Within GGA-PBE, Ba$_2$O$_6$SnTi (P4/mmm) (ε_[100] = +2%, uniaxial) is found to have a c lattice constant of 8.157 Å, a volumetric mass density of 6.350 g/cm3, a ⟨d$_{NN}$⟩ of 2.192 Å, a d$_{min}$(Ti–first shell) of 1.959 Å, a longest center-to-vertex distance in the Ti coordination polyhedron of 2.101 Å and an average transverse strain of -0.487 %. Experiment gives unstrained LiOH (P4/nmm) a density of 1.45 g/cm³ (298 K). Experiment gives unstrained LiOH (tetragonal, P4/nmm) a = 3.56, c = 4.34 Å. anhydrous lithium hydroxide (P4/nmm) (ε_[100] = -0.75%, uniaxial) was studied in PBE+D3(BJ), where its c lattice constant equals 4.078 Å, its volumetric mass density equals 1.597 g/cm3, its ⟨d$_{NN}$⟩ equals 1.293 Å, its d$_{min}$(H–first shell) equals 0.969 Å, its longest center-to-vertex distance in the H coordination polyhedron equals 0.969 Å and its average transverse strain equals 0.222 %. Rh3Te8 (R-3) (-0.75% uniaxial strain along [1-100]) was studied in GGA-PBEsol, where its c lattice constant equals 10.93 Å, its volumetric mass density equals 8.462 g/cm3, its ⟨d$_{NN}$⟩ equals 2.637 Å, its d$_{min}$(Te–first shell) equals 2.634 Å, its longest center-to-vertex distance in the Te coordination polyhedron equals 2.890 Å and its average transverse strain equals 0.199 %. NiPtRu$_2$ (P4/mmm) (ε_[100] = -1.2%, uniaxial) was studied in GGA-PBEsol, where its c lattice constant equals 3.839 Å, its volumetric mass density equals 14.50 g/cm3, its ⟨d$_{NN}$⟩ equals 2.608 Å, its d$_{min}$(Pt–first shell) equals 2.608 Å, its longest center-to-vertex distance in the Pt coordination polyhedron equals 2.671 Å and its average transverse strain equals 0.413 %. Co$_3$Mn$_3$Sn$_2$ (P4mm) (ε_[100] = +2.25%, uniaxial) was studied in GGA-PBEsol (remark: not the ground state), where its c lattice constant equals 7.053 Å, its volumetric mass density equals 9.098 g/cm3, its ⟨d$_{NN}$⟩ equals 2.565 Å, its d$_{min}$(Mn–first shell) equals 2.529 Å, its longest center-to-vertex distance in the Mn coordination polyhedron equals 2.738 Å and its average transverse strain equals -0.805 %. Within GGA-PBEsol, Cu$_2$SSe (P3m1) (-3% (100) biaxial strain) is found to have a c lattice constant of 16.40 Å, a volumetric mass density of 5.733 g/cm3, a ⟨d$_{NN}$⟩ of 2.269 Å, a d$_{min}$(Cu–first shell) of 2.257 Å, a longest center-to-vertex distance in the Cu coordination polyhedron of 2.935 Å and an out-of-plane strain ε$_⊥$ for the (100) orientation of 4.032 %. Within PBE+D3(BJ), PdSO (R3m) (remark: doubtful) is found to have a c lattice constant of 15.37 Å. Within GGA-PBEsol, mercury monochloride (I4$_1$/amd) (remark: doubtful) is found to have a c lattice constant of 9.654 Å. Within GGA-PBEsol, Cl$_3$PY$_2$ (P4/mmm) (-3% (100) biaxial strain) is found to have a c lattice constant of 5.066 Å, a volumetric mass density of 3.547 g/cm3, a ⟨d$_{NN}$⟩ of 2.572 Å, a d$_{min}$(Cl–first shell) of 2.533 Å, a longest center-to-vertex distance in the Cl coordination polyhedron of 2.747 Å and an out-of-plane strain ε$_⊥$ for the (100) orientation of 0.547 %. Y4Se3 (R-3m) was studied in GGA-PBEsol (remark: doubtful), where its c lattice constant equals 38.99 Å. Ge$_3$N$_8$Sn$_3$ (P-6) (ε_[1-100] = +1%, uniaxial) was studied in GGA-PBEsol, where its c lattice constant equals 3.241 Å, its volumetric mass density equals 5.708 g/cm3, its ⟨d$_{NN}$⟩ equals 1.898 Å, its d$_{min}$(Ge–first shell) equals 1.835 Å, its longest center-to-vertex distance in the Ge coordination polyhedron equals 1.895 Å and its average transverse strain equals -0.277 %. Measurements on unstrained CrB (MoB type (low-temperature modification), I41/amd) find a = 2.94, c = 15.72 Å. Measurements on unstrained CrB (tetragonal, I41/amd) find a density of 6.14 g/cm³ (theoretical density). Within GGA-PBEsol, tetragonal chromium monoboride (I4$_1$/amd) (ε_[100] = -1.5%, uniaxial) is found to have a c lattice constant of 15.58 Å, a volumetric mass density of 6.466 g/cm3, a ⟨d$_{NN}$⟩ of 1.946 Å, a d$_{min}$(B–first shell) of 1.756 Å and a longest center-to-vertex distance in the B coordination polyhedron of 1.773 Å. Experimentally, unstrained LiSbO3 (R-3) has c = 14.57 Å (powder). lithium metaantimonate (R-3) (-4.5% (11-20) biaxial strain) was studied in GGA-PBE, where its c lattice constant equals 14.11 Å, its volumetric mass density equals 5.297 g/cm3, its ⟨d$_{NN}$⟩ equals 1.990 Å, its d$_{min}$(O–first shell) equals 1.974 Å, its longest center-to-vertex distance in the O coordination polyhedron equals 2.097 Å and its out-of-plane strain ε$_⊥$ for the (11-20) orientation equals 2.418 %. Within r²SCAN, In$_2$N$_8$Sc$_5$Y (R3m) (ε_[11-20] = +3%, uniaxial) is found to have a c lattice constant of 62.82 Å, a volumetric mass density of 5.530 g/cm3, a ⟨d$_{NN}$⟩ of 2.257 Å, a d$_{min}$(Y–first shell) of 2.343 Å, a longest center-to-vertex distance in the Y coordination polyhedron of 2.394 Å and an average transverse strain of -0.606 %. Experiment gives unstrained PtTe2 (CdI2 type, P-3m1) a = 4.01, c = 5.201 Å and a density of 9.8 g/cm³ (single crystal, slightly Pt-deficient, trace S, hydrostatic weighing). PtTe2 (P-3m1) (+1% biaxial strain in the (10-10) plane) was studied in PBE+D3(BJ), where its c lattice constant equals 5.152 Å, its volumetric mass density equals 10.19 g/cm3, its ⟨d$_{NN}$⟩ equals 2.702 Å, its d$_{min}$(Te–first shell) equals 2.702 Å, its longest center-to-vertex distance in the Te coordination polyhedron equals 2.713 Å and its out-of-plane strain ε$_⊥$ for the (10-10) orientation equals -0.709 %. AlGa$_3$O$_6$ (R3) (+0.8% (10-10) biaxial strain) was studied in GGA-PBEsol, where its c lattice constant equals 13.45 Å, its volumetric mass density equals 5.791 g/cm3, its ⟨d$_{NN}$⟩ equals 1.911 Å, its d$_{min}$(O–first shell) equals 1.883 Å, its longest center-to-vertex distance in the O coordination polyhedron equals 2.117 Å and its out-of-plane strain ε$_⊥$ for the (10-10) orientation equals -0.594 %. Zr3Nb2N5 (R-3m) was studied in r²SCAN (remark: doubtful: two programs disagree under PBEsol), where its c lattice constant equals 39.06 Å. Within GGA-PBEsol, LaNbO$_8$Si$_2$ (I-4m2) (+1.6% (100) biaxial strain) is found to have a c lattice constant of 6.082 Å, a volumetric mass density of 4.770 g/cm3, a ⟨d$_{NN}$⟩ of 1.750 Å, a d$_{min}$(Si–first shell) of 1.645 Å, a longest center-to-vertex distance in the Si coordination polyhedron of 1.674 Å and an out-of-plane strain ε$_⊥$ for the (100) orientation of -0.815 %. Within LDA, TiTaNbC3 (P3m1) (+2.25% biaxial strain in the (10-10) plane) is found to have a c lattice constant of 7.721 Å, a volumetric mass density of 9.189 g/cm3, a ⟨d$_{NN}$⟩ of 2.178 Å, a d$_{min}$(Ti–first shell) of 2.155 Å, a longest center-to-vertex distance in the Ti coordination polyhedron of 2.213 Å and an out-of-plane strain ε$_⊥$ for the (10-10) orientation of -1.341 %. Experiment gives unstrained LiAsF6 (R-3) a = 5.016, c = 13.028 Å (powder XRD). lithium hexafluoroarsenate(V) (R-3) (ε_[11-20] = -3%, uniaxial) was studied in GGA-PBEsol, where its c lattice constant equals 13.30 Å, its volumetric mass density equals 3.404 g/cm3, its ⟨d$_{NN}$⟩ equals 1.802 Å, its d$_{min}$(As–first shell) equals 1.769 Å, its longest center-to-vertex distance in the As coordination polyhedron equals 1.771 Å and its average transverse strain equals 0.247 %. Experiment gives unstrained Fe2O3 (hematite, R-3c) a density of 5.26 g/cm³ (from specific gravity). Fe2O3 (R-3c) (+1.5% biaxial strain in the (10-10) plane) was studied in GGA-PBEsol, where its c lattice constant equals 13.41 Å, its volumetric mass density equals 6.209 g/cm3, its ⟨d$_{NN}$⟩ equals 1.873 Å, its d$_{min}$(O–first shell) equals 1.869 Å, its longest center-to-vertex distance in the O coordination polyhedron equals 1.956 Å and its out-of-plane strain ε$_⊥$ for the (10-10) orientation equals -2.048 %. CrN$_2$Nb (P4/mmm) (ε_[100] = +1.5%, uniaxial) was studied in GGA-PBEsol, where its c lattice constant equals 4.219 Å, its volumetric mass density equals 7.378 g/cm3, its ⟨d$_{NN}$⟩ equals 2.110 Å, its d$_{min}$(Nb–first shell) equals 2.110 Å, its longest center-to-vertex distance in the Nb coordination polyhedron equals 2.148 Å and its average transverse strain equals -0.384 %. Within GGA-PBEsol, LiNaNb$_2$O$_6$ (R3) (+2% (11-20) biaxial strain) is found to have a c lattice constant of 14.09 Å, a volumetric mass density of 4.424 g/cm3, a ⟨d$_{NN}$⟩ of 1.952 Å, a d$_{min}$(Nb–first shell) of 1.871 Å, a longest center-to-vertex distance in the Nb coordination polyhedron of 2.193 Å and an out-of-plane strain ε$_⊥$ for the (11-20) orientation of -1.101 %. Within GGA-PBE, CoNiRu$_2$ (P4/mmm) (remark: doubtful) is found to have a c lattice constant of 5.493 Å.